DFT results

In6S7 (hexaindium heptasulfide) (space group P2_1/m)
functional: B3LYP
theoretical minimum direct energy gap: 1.61 eV
experiment: band gap 0.75 eV (intrinsic dark conductivity)